Simulation summary

HSE run on Al2S3 (Cc), lattice parameters set to Ga2S3 values finished: theoretical electronic band gap = 3.96 eV; vs lab value: unstrained Al2S3 (P61): band gap = 4.1 eV
GGA-PBE run on Hf2GaAl (Cmmm), +2% equibiaxial strain in (010) finished: DOS within ~0.2 eV of EF = 0.760 states/eV per atom, strain energy Es = 6.911 meV per atom, mean biaxial stress (tension positive) = 3.173 GPa
SevenNet-l3i5 (machine-learned potential) run on Ti3Nb3Al2C4 (P-3m1) finished: GH = 85.43 GPa, Hill Young's modulus EH = 221.3 GPa, elastic stiffness coefficient c11 = 314.6 GPa, elastic stiffness coefficient c12 = 126.2 GPa, elastic stiffness coefficient c13 = 116.4 GPa, elastic stiffness coefficient c33 = 277.6 GPa
GGA-PBEsol run on Ag2In2Sn (Cm), +2% biaxial strain in the (100) plane finished: volume = 21.5 Å^3/atom
GGA-PBEsol run on PtCoGeSi (P4mm) finished: formation energy = -0.37 eV per atom
PET-OMat-S (machine-learned potential) run on IrNi2AgAl4 (P4/mmm) finished: lowest zone-center optical phonon frequency (negative if imaginary) = 78.10 cm^-1
SevenNet-0+D3(BJ) (machine-learned potential) run on MgCdGa4O8 (F-43m) finished: GH = 55.88 GPa, Hill Young's modulus EH = 151.1 GPa, elastic stiffness coefficient c11 = 210.3 GPa, elastic stiffness coefficient c12 = 149.5 GPa, elastic stiffness coefficient c44 = 83.97 GPa, ν (Hill average) = 0.352
DFT-LDA run on VSSe (P-6m2) finished: DOS within ~0.2 eV of EF = 0.800 states/eV per atom, spin polarization near the Fermi level = -16.83 %, largest single-site spin moment (m_max) = 0.510 Bohr magnetons
GGA-PBE run on BeCdSi2P4 (I-4), at 16 GPa finished: lowest zone-center optical phonon frequency (negative if imaginary) = 76.88 cm^-1
GFN1-xTB (tight binding) run on Ga5P2As2Sb (R3m), +3% equibiaxial strain in (0001) finished: strain energy Es = 15.98 meV per atom, mean biaxial stress (tension positive) = 3.323 GPa
GGA-PBEsol run on cubic perovskite SrTiO3, pressure: 20 GPa finished: volume = 10.8 Å^3/atom; vs lab value: SrTiO3 (Pm-3m) at ambient pressure: volume = 11.91 Å³/atom (diffraction)
GGA-PBEsol run on Sn3GeSi2N8 (Pm), pressure: 4 GPa finished: volume = 13.0 Å^3/atom
PBE+D3(BJ) run on H2CdO2 (Cm) finished: volume = 10.1 Å^3/atom; vs lab value: volume = 9.85 Å³/atom (diffraction)
r²SCAN run on Pb2ZrTiO6 (P4mm), +1.5% uniaxial strain along [100] (remark: doubtful) finished: harmonic mean of the directional hole effective masses = 0.533 m0
HSE06@PBE run on GeSiAs2O (Cc), -1.2% biaxial strain in the (100) plane (remark: doubtful: the step to a band edge, which was taken from another method's bands, may not hold here) finished: theoretical minimum vertical band gap = 1.510 eV
r²SCAN run on KYSn2O6 (Fm-3m) finished: energy relative to the Amm2 phase = 162.7 meV per atom